crystal, symmetry, case, functional, remark, result, observed
zinc-blende CdSe, F-43m, "(110) surface, 4.4 Å film", DFT-PBE, -, surface energy 0.2 J/m², -
CaSb2, No. 11, -, DFT-PBEsol, -, lattice constant a 4.567 Å; lattice constant b 4.284 Å; lattice constant c 8.609 Å, "a = 4.74, b = 4.18, c = 9.071 Å (monoclinic, 300 K, powder XRD, on the paper's own axes)"
Rb2MgCaF6, No. 225, -, PET-MAD-S 1.6+D3(BJ) (machine-learned potential), -, elastic Debye temperature 407.9 K, -
Ba2Sb (100), No. 139, 10.6 Å film, PET-OMAD-S (machine-learned potential), -, surface energy 0.3 J/m², -
Rb3Cs3Cl3IBr2 (100), No. 35, 8.7 Å film, DFT-PBEsol, -, surface energy 0.2 J/m², -
L10 NiCu (110), No. 123, 8.7 Å film, DFT-PBEsol, -, work function 5.0 eV, -
ordered Ga0.5Al0.5N (11-20), No. 156, 7.9 Å film, DFT-PBE, -, ionization potential 5.7 eV, -
Al2CoRu (110), No. 123, 8.2 Å film, DFT-PBEsol, -, mean distance to the nearest neighbour 2.465 Å; distance between the film's outermost nuclei 6.234 Å; shortest distance between two atoms 2.396 Å, -
SnSi6C7, No. 160, "B_C (site 2 of 7), 4.76% B", DFT (r2SCAN), -, lattice constant a 3.144 Å; lattice constant c 54.72 Å; mean distance from the doped site to its 4 nearest neighbours 2.043 Å; change in volume per atom 0.530 %, -
PtIrO4, No. 47, -, DFT-PBE, -, volume 11 Å³ per atom, -
SnCdGe2O7, No. 5, -, DFT (r2SCAN), -, lattice constant a 6.911 Å; lattice constant b 8.670 Å; lattice constant c 4.867 Å; density 5.689 g/cm³; mean distance to the nearest neighbour 1.817 Å; β of the conventional cell 102.1 °, -
SnSe2, Fd-3m, -, DFT (LDA), -, calculated smallest direct gap 0.377 eV, SnSe2 (P-3m1): smallest direct gap 1.62 eV (optical measurement)
In4CdMgO8, No. 216, -, PBEsol+D3(BJ), -, volume 13 Å³ per atom, -
TaHf4S6Te4, No. 164, -, rVV10, -, density of states within about 0.4 eV of the Fermi level 0.375 states/eV per atom, -
Ga3AsSb2 (11-20), No. 156, 4.2 Å film, DFT-PBEsol, -, surface energy 0.5 J/m², -
Bi4Sb2Te4S5, -, two-dimensional crystal, DFT-PBEsol, -, formation energy -0.2 eV per atom, -
SnGeSb4Te8, No. 12, -, rVV10, -, lattice constant a 7.620 Å; lattice constant b 4.399 Å; lattice constant c 27.94 Å, -
PdSr2O3, No. 71, "Au_Pd, 1 in 5", AM05, "doubtful: the moment doesn't fit the electron count, so bands are partly filled on this k-mesh", net spin moment of the cell 0.555 μB; largest spin moment on one atom 0.129 μB, -
Al2ZnNiZr2 (010), No. 12, 7.6 Å film, DFT-PBEsol, -, density of states within about 0.2 eV of the Fermi level 0.903 states/eV per atom, -
beta-Si3N4 (0001), -, 4.4 Å film, DFT (r2SCAN), -, electron affinity 4.4 eV, Si3N4 (amorphous): electron affinity 2.1 eV
ordered Ta0.5Nb0.5N, No. 157, "Va_N (q = 0) (next to 3 Nb and 2 Ta), 36-atom cell", DFT-PBE, -, mean outward shift of the defect site's first shell of neighbours -0.012 Å; largest shift of a host atom 0.077 Å, -
Mn, P4132, -, DFT-PBE, -, density of states within about 0.4 eV of the Fermi level 1.415 states/eV per atom, -
2H-WS2, No. 194, "two-dimensional crystal, 2 layers", rev-vdW-DF2, -, cleavage energy 0.4 J/m², -
NbRh, P4/mmm, -, DFT (r2SCAN), -, lattice constant a 2.853 Å; lattice constant c 3.842 Å, "a = 2.842, c = 3.809 Å (diffraction)"